Calculated properties

At the r2SCAN level, InGa4P5 in Imm2 shows a cell volume per atom of 21.3 Å^3/atom. According to PBEsol, BeZn4S5 in I-4m2 has a cell volume per atom of 18.1 Å^3/atom. According to PET-MAD-S 1.6 (machine-learned potential), Cu$_3$PTe$_4$ in P$\bar{4}$3m, cubic has a cell volume per atom of 25.8 Å^3/atom. At the LDA level, AlGeS in R$\bar{3}$m, rhombohedral shows a cell volume per atom of 21.6 Å^3/atom. At the SOGGA level, CuAlSe$_2$ (copper aluminium diselenide) in P4$_2$/m, tetragonal (+2.25% (001) biaxial strain) shows a cell volume per atom of 24.9 Å^3/atom. Measurements on unstrained CuAlSe2 (I-42d) find a volume of 21.54 Å³/atom (diffraction). According to SevenNet-l3i5 (machine-learned potential), ordered Zn$_{0.4}$Hg$_{0.6}$Te in I$\bar{4}$m2, tetragonal has a cell volume per atom of 33.8 Å^3/atom. At the PBEsol level, CdAlSbS in R3m, rhombohedral shows a cell volume per atom of 26.8 Å^3/atom. According to GAM, monoclinic nickel diphosphide has a cell volume per atom of 14.9 Å^3/atom. In experiments on NiP2 (C2/c), the volume is 14.50 Å³/atom (diffraction). According to LDA, anatase-type SnO2 in I41/amd has a cell volume per atom of 13.9 Å^3/atom. Experiment gives SnO2 (P42/mnm) a volume of 11.91 Å³/atom (diffraction). According to HISS, Y6Cd2AlIn3 in I4mm has a cell volume per atom of 25.9 Å^3/atom. According to MACE-MPA-0 (machine-learned potential), Sn2GeSi in P-4m2 has a cell volume per atom of 27.8 Å^3/atom. At the rev-vdW-DF2 level, TlTeS in P1, triclinic (+0.75% (001) biaxial strain) shows a cell volume per atom of 30.9 Å^3/atom. According to LDA, Y$_6$SnGeC$_2$ in Fm$\bar{3}$m, cubic has a cell volume per atom of 21.4 Å^3/atom. At the PBEsol level, BaSrPdAg in Amm2, orthorhombic shows a cell volume per atom of 29.7 Å^3/atom. At the HSE03 level, Pd$_2$In$_3$ in P$\bar{3}$m1, trigonal (-2.4% (0001) biaxial strain) shows a cell volume per atom of 19.7 Å^3/atom. At the revTPSS level, Ba$_2$LaBiO$_6$ in R$\bar{3}$, rhombohedral shows a cell volume per atom of 17.2 Å^3/atom.